Computed values

crystal; space group; case; theory; remark; volume per atom [Å³ per atom]; measured
Ag2NiAu; P4/mmm; at 6 GPa; DFT (r2SCAN); -; 15; -
monoclinic CoPt3GeSi3; Pm, #6; -0.8% (010) biaxial strain; DFT (r2SCAN); -; 14; -
orthorhombic HfTi2Cu4Si4; Imm2, #44; -0.5% (010) biaxial strain; CHGNet 0.3.0 (machine-learned potential); -; 14; -
tetragonal Pb2ZnF6; I4/mmm, #139; -; DFT (PBEsol); -; 14; -
trigonal ordered Ga0.5Al0.5Te0.375Se0.125S0.5; P3m1, #156; -; r2SCAN+D3(BJ); -; 25; -
trigonal SiSe2; P-3m1, #164; -; PET-OMat-S+D3(BJ) (machine-learned potential); -; 21; SiSe2 (Ibam): volume = 28.28 Å³/atom (diffraction)
hexagonal Ga4SiC4; P63mc, #186; -; MACE-MPA-0 (machine-learned potential); -; 12; -
tetragonal In2SSe2; I41md, #109; at 2 gigapascals; DFT (r2SCAN); -; 31; -
hexagonal Ti4PbSn; P-6m2, #187; -; DFT (PBEsol); -; 18; -
cubic LiPd2Zn; Fm-3m, #225; -; optB88-vdW; -; 14; -
tetragonal Ta8Ru; I4/mmm, #139; +3% (100) biaxial strain; PET-OMAD-S (machine-learned potential); -; 18; -
hexagonal LaZnGe; P63/mmc, #194; -; OFR2; -; 22; -
trigonal InNi8CuSn2; P3m1, #156; -; HISS; -; 13; -
orthorhombic CuInTe2; Pmn21, #31; -3% (001) biaxial strain; DFT (r2SCAN); -; 30; unstrained CuInTe2 (I-42d): volume = 29.33 Å³/atom (diffraction)
orthorhombic SbF3; Ama2, #40; -; PBEsol+D3(BJ); -; 15; volume = 16.76 Å³/atom (diffraction)
monoclinic Sr2AuAsO6; C2/m, #12; -; MACE-MPA-0 (machine-learned potential); -; 14; -
monoclinic KLiMg3O4; Cm, #8; -; DFT (r2SCAN); -; 12; -
rhombohedral Ga4Al3P6As; R3m, #160; +0.5% (10-10) biaxial strain; PET-OMAD-S (machine-learned potential); -; 21; -
MgZn2HgSe4; Fmm2; -; PET-OMAD-S (machine-learned potential); -; 25; -
monoclinic ordered Sn0.5Ge0.5Pb2; Cm, #8; uniaxial [010] strain of -1%; DFT (PBEsol); -; 37; -
tetragonal Mo3Cr2; P4/mmm, #123; uniaxial [001] strain of +2.4%; DFT (r2SCAN); -; 14; -
rhombohedral NbMoCo10; R-3, #148; -; BEEF-vdW; -; 12; -
tetragonal ordered MnSe0.2Te0.8; I-4m2, #119; spin-unpolarized; DFT (r2SCAN); doubtful: it relaxed to a cell whose proportions differ from the given one's by over 8%; 22; -
monoclinic Y4Co4Ga; C2/m, #12; -; r2SCAN+rVV10; -; 19; -